crystal  space group  system  method  result  measured
monoclinic InTaOBr4  C2, No. 5  free-standing 2D crystal, 4L  HSEsol+SOC  calculated minimum direct energy gap 1.814 eV; reciprocal of the direction-averaged inverse hole effective mass 0.398 m_0  -
rhombohedral Sb2SSe2  R-3m, No. 166  -  TASK  calculated minimum direct energy gap 0.633 eV  Sb2SSe2 (alloy, Pnma): band gap = 1.25 eV (nanostructure, optical absorption)